Calculated properties

ordered Ge₀.₅Si₀.₅O₂ [P1], P1 order with 25% unlike pairs by DFT-PBE (remark: doubtful: the cells may differ in a second way, such as a distortion that only some of them made, so their differences needn't come from the stated change) => energy relative to the C2 order with 75% unlike pairs -18.35 meV/atom
CdZn5S6 [R3m], -1% uniaxial strain along [0001] by DFT-PBEsol => hole mass (harmonic mean over directions) 0.546 m_e, energy relative to the unstrained cell 0.797 meV/atom, uniaxial stress, positive in tension -1.143 GPa
β-Zr₂N₂S by DFT-PBEsol (remark: doubtful) => volume 14.2 Å³/atom [experimental value: volume = 14.47 Å³/atom (diffraction)]
La₈N₄O₃Se₃ [Pm] by DFT-PBEsol => density 6.196 g/cm³, mean distance to the nearest neighbour 2.454 Å, lattice constant a 7.138 Å, lattice constant b 3.879 Å, lattice constant c 14.10 Å, β of the conventional cell 94.42 °
Zr-Mo-Fe-Sn compound ZrMo₃Fe₃Sn₆ [Cmm2], on the lattice of ZrMo3Fe3Ge6 by DFT-PBE => mean distance to the nearest neighbour 2.608 Å, mean distance from the Sn site to its first shell of neighbours 2.657 Å
Co7Cu3 [P3m1] by EAM (force field) (remark: without LO-TO splitting) => highest zone-center phonon 310 cm-1
gold scandium oxide (AuScO₂) [P6₃/mmc], +3% biaxial strain in the (0001) plane by GW (G0W0@PBE) (remark: doubtful: the step to a band edge, which was taken from another method's bands, may not hold here) => calculated band gap 3.42 eV
cadmium selenate [Cmcm], on the lattice of ZnSeO4 by DFT-PBE => mean distance to the nearest neighbour 1.755 Å, mean distance from the Cd site to its 6 nearest neighbours 2.242 Å
WMoS2Se2 [P3m1], +1% biaxial strain in the (0001) plane by GFN1-xTB (tight binding) => lowest optical phonon at the zone centre (negative if imaginary) 13.25 cm⁻¹
hafnium molybdenum nitride (Hf₂MoN₃) [I4/mmm] by MACE-MPA-0 (machine-learned potential) => formation energy -1.32 eV/atom
iron [Fm-3m] by DFT-PBE (remark: doubtful) => volume 10.3 Å³/atom [experimental value: Fe (Im-3m): volume = 11.84 Å³/atom (diffraction)]
8H-zinc sulfide [P6₃mc], +1.2% biaxial strain in the (0001) plane by DFT-PBEsol => calculated smallest direct gap 1.988 eV [experimental value: unstrained ZnS (8H, P63mc): band gap = 3.83 eV]
Ga₂Al₂N₃As [Pm], -1% uniaxial strain along [100] by DFT-PBE => density of states within about 0.2 eV of the Fermi level 0.046 states/eV per atom
B2 CoFe by DFT-PBE => elastic Debye temperature 490.5 K
HfTi3O8 [C2/m], -1.5% uniaxial strain along [001] by GFN1-xTB (tight binding) => hole mass (harmonic mean over directions) 0.793 m_e, energy relative to the unstrained cell 0.852 meV/atom, uniaxial stress, positive in tension -1.833 GPa
neodymium palladium oxide (Nd₂PdO₄) [I4/mmm] by hybrid DFT (HSE06) => magnetic moment 0.86 μB/atom
LaTeCl [P6₃mc] by PBE+D3(BJ) (remark: without LO-TO splitting) => highest zone-center phonon 187 cm-1
silver manganese fluoride (AgMnF₄) [Pbcn] by PBE+U => lattice constant a 5.058 Å, lattice constant b 5.833 Å, lattice constant c 11.89 Å
rock-salt sodium bromide [Fm-3m], +2.4% biaxial strain in the (001) plane by GW (G0W0@LDA) => calculated smallest direct gap 6.382 eV [experimental value: unstrained NaBr (Fm-3m): band gap = 7.1 eV]
niobium pentoxide [Pmm2], +1.6% biaxial strain in the (010) plane by DFT-PBEsol => volume 12.6 Å³/atom [experimental value: unstrained Nb2O5 (C2/c): volume = 11.91 Å³/atom (diffraction)]
Hf2Ti3N5 [C2/m], -1% biaxial strain in the (001) plane by DFT (r2SCAN) => longest distance from N to its first shell of neighbours 2.243 Å, strain normal to the (001) plane 0.732 %
manganese phosphorus trisulfide [C2/m], +3% biaxial strain in the (001) plane, other dimensions held by rev-vdW-DF2 => magnetic moment 0.00 μB/atom
BaYCuCoO₅ [P4mm], +2% uniaxial strain along [100] by CHGNet 0.3.0 (machine-learned potential) => volume 13.2 Å³/atom
tantalum titanium vanadium silicide (TaTi₂VSi₄) [Pmm2], at 8 GPa by LAK => density of states within about 0.2 eV of the Fermi level 0.469 states/eV per atom